DFT results

[GGA-PBE] α-TeO2 in P41212, (001) surface, 9.3 Å film: calculated smallest direct gap = 2.557 eV [experiment: bulk TeO2 (alpha-TeO2 (paratellurite), P41212): smallest direct gap = 3.79 eV (powder, diffuse reflectance spectroscopy)]
[r2SCAN meta-GGA] AlNbN2(11-20) surface in No. 166, film 5.8 angstroms in thickness: work function = 3.61 eV
[GGA-PBE] NiCuAl2(010) surface in No. 8, film 4.4 angstroms in thickness: calculated bandgap = 0.00 eV
[DFT-LDA] KYF2I2 in No. 160: calculated bandgap = 0.33 eV
[PBE+D3(BJ)] In2Ga2Se3Te in Pm: bulk elastic modulus = 27 GPa
[GGA-PBE] In2Ga2AlAs5 in Cm, neutral Ga vacancy (site 2 of 2), 30-atom cell, from the pure elements (remark: doubtful: it includes the strain energy of another functional's geometry): formation enthalpy = 2.61 eV
[r²SCAN+rVV10] iridium monosilicide in No. 198: calculated bandgap = 0.00 eV
[SevenNet-0 (machine-learned potential)] Si5GeN8 in No. 166: mixing energy relative to Ge3N4 and Si3N4 in the Fd-3m structure = 39.38 meV per atom
[r2SCAN meta-GGA] B4SbP3 in No. 215: calculated bandgap = 1.07 eV
[SevenNet-l3i5 (machine-learned potential)] BaSrIn2O5 in No. 9, neutral In vacancy (4-fold site), 36-atom supercell, referenced to the pure elements: formation enthalpy = 6.43 eV
[GGA-PBE] rocksalt scandium nitride(001) surface, film 6.7 angstroms in thickness: IP = 3.49 eV
[GGA-PBEsol] GaAlN2(11-20) surface in No. 156, film 6.3 angstroms in thickness: electron affinity χ = 3.65 eV
[GGA-PBE] Li2GaAlO4(010) surface in No. 12, film 4.3 angstroms in thickness: calculated smallest direct gap = 2.028 eV
[PET-OMat-S (machine-learned potential)] calcium diazenide(100) surface in No. 139, film 5.3 angstroms in thickness: surface formation energy = 0.52 J/m2
[GGA-PBEsol] rocksalt zirconium carbide(001) surface, film 11.7 angstroms in thickness: DOS near EF (about ±0.2 eV) = 0.175 states/eV per atom
[MACE-MPA-0+D3(BJ) (machine-learned potential)] MgCdAl2Ga2O8 in No. 44: bulk elastic modulus = 172 GPa